Cd4S3Se (space group Pm), V_Cd^× defect (site 4 of 4), calculated in a cell of 32 atoms by HLE16 => calculated largest eigenvalue gap in the neighborhood of the Fermi level 2.476 eV, calculated occupied-unoccupied gap 0.000 eV
Ca2Pd2Bi (space group C2/c) by HSE06 => density of electronic states g(E) within roughly 0.2 eV on either side of the Fermi level 0.288 states/eV per atom
Rb2GeClBr3 (space group Immm), (100) surface, 7.8 Å film by r2SCAN => ionization potential 4.85 eV
GeBi4Te7 (space group P-3m1), Pt_Bi defect (site 2 of 2), on 1 of 12 sublattice sites by BEEF-vdW => total spin magnetic moment of the cell 0.992 μ_B, largest atomic spin magnetic moment 0.221 μ_B
BaLaPd2Sb2 (space group P-3m1) by PBEsol => V/N 26.9 Å³/atom
Hf5Si4 (space group P-31m), V_Hf^× defect (8-fold site), calculated in a cell of 54 atoms by HSE06 => density of electronic states g(E) within roughly 0.4 eV on either side of the Fermi level 0.357 states/eV per atom
(110)-oriented gamma-iron disilicide surface, film thickness 9.4 Å by LDA => work function 4.86 eV [lab value: FeSi2 (Cmce): work function 4.7 eV (film, ultraviolet photoelectron spectroscopy)]
Ba2ThCu2S5 (space group C2/m), (010) surface, 8.1 Å film by PBEsol => CBM depth below vacuum 2.90 eV